## CuZnO2, (110) surface slab, film thickness ca. 8 Å, Miller indices {110} in the underlying tetragonal lattice, Ge substitution at the outermost Cu positions
HSE03 results
largest spin moment on one atom: 0.705 μB

## InNbO4 (P2/c)
HSE03 results
theoretical band gap: 4.5 eV

## TaNb2Al9 (Immm), neutral Al vacancy (site 4 of 4), 36-atom cell, μ_i = μ_i(pure element)
vdW-DF-cx results
remark: doubtful: it includes the strain energy of another functional's geometry
formation energy: 2.3 eV

## Li2MgBi (P4/mmm)
DFT-PBE results
remark: doubtful: the cell and its end members may not have kept one structure
energy of mixing from LiBi and LiMg in the P4/mmm structure: -126.4 meV/atom

## Hf2TaW2C5 (C2/m)
DFT (r2SCAN) results
density of states within about 0.4 eV of the Fermi level: 0.257 states/eV per atom

## Ge3Sn4Si (Cm)
DFT-PBE results
mean distance from Si to its 4 nearest neighbours: 2.637 Å
mean distance from Sn to its 4 nearest neighbours: 2.739 Å

## InSb (P4/nmm), 2D form, 3-layer stack
PBE+D3(BJ) results
mean distance to the nearest neighbour: 2.991 Å
height between the outermost atoms: 13.34 Å
mean spacing of the layers: 4.862 Å

## TaN, (11-20) surface slab, thickness ~10 Å, Nb replacing the outermost Ta atoms
DFT-PBE results
mean distance to the nearest neighbour: 2.177 Å
height between the outermost atoms: 8.691 Å
distance from a replaced site to the nearest atom of the rest of the film: 2.074 Å

## Al2B2N2AsP (Pmm2)
PBE+D3(BJ) results
density: 2.996 g/cm³
mean distance to the nearest neighbour: 1.837 Å
mean distance from As to its 3 nearest neighbours: 1.891 Å
mean distance from P to its 3 nearest neighbours: 1.811 Å

## LiIr (P-6m2), (11-20) surface, 6.6 Å film
RPBE results
work function: 3.4 eV

## ZnInAlS4 (R3m), (11-20) slab, 7.9 Å thick
PET-MAD-S 1.6 (machine-learned potential) results
surface energy: 0.4 J/m²

## Mo3WSe12 (P4)
PBE+D3(BJ) results
remark: doubtful: the gap is so narrow that the bands may be inverted
mean electron effective mass: 0.30 electron masses

## GeSiO4 (P21), (001) surface, 7.0 Å film
PET-OMat-S (machine-learned potential) results
surface energy: 1.4 J/m²

## In2PAs (P3m1)
DFT-PBE results
volume: 28 Å³ per atom

## CuPt-type Ga2AsSb
DFT-PBE results
remark: doubtful
density of states within about 0.2 eV of the Fermi level: 0.017 states/eV per atom

## Ga3P2Bi (I-4m2), neutral Ga vacancy (next to 2 Bi and 2 P), supercell of 30 atoms
DFT-PBE results
mean outward shift of the defect site's first shell of neighbours: -0.284 Å
largest shift of a host atom: 0.484 Å

## BaCuInH6 (F-43m), (110) slab, 10.8 Å thick
PBE+D4 results
density of states within about 0.2 eV of the Fermi level: 0.168 states/eV per atom

## InAl2AsSb2 (P3m1)
DFT (LDA) results
remark: doubtful: it includes the strain energy of another functional's geometry
formation energy: -0.2 eV per atom

## HfMoN2 (P-6m2), (11-20) slab, 8.9 Å thick
vdW-DF-C09 results
density of states within about 0.2 eV of the Fermi level: 0.608 states/eV per atom

## KSrCO3F (Amm2), Bi at the Sr position, biaxial ε_∥ = +2% on (11-20), doping level 1/4
DFT (LDA) results
net spin moment of the cell: 1 μB
largest spin moment on one atom: 0.296 μB

## PdTeSe (P3m1)
DFT-PBEsol results
formation energy: -0.4 eV per atom

## orthorhombic SrCuO2
DFT-PBE results
lattice constant a: 3.646 Å
lattice constant b: 16.23 Å
lattice constant c: 3.986 Å
density: 5.160 g/cm³
mean distance to the nearest neighbour: 2.050 Å
shortest distance between two atoms: 1.907 Å
observed: a = 3.577, b = 16.342, c = 3.918 Å (orthorhombic zigzag-chain, single crystal, Cmcm setting, on the paper's own axes), density 5.32 g/cm³ (single crystal, X-ray density)

## Ge2Si (Imma), As at the Ge position (next to 4 Ge), 1 of 20 replaced
MACE-MPA-0 (machine-learned potential) results
substitution energy: 0.1 eV

## PtTe (R-3m), sheet, 3 layers
DFT (LDA) results
cleavage energy: 0.7 J/m²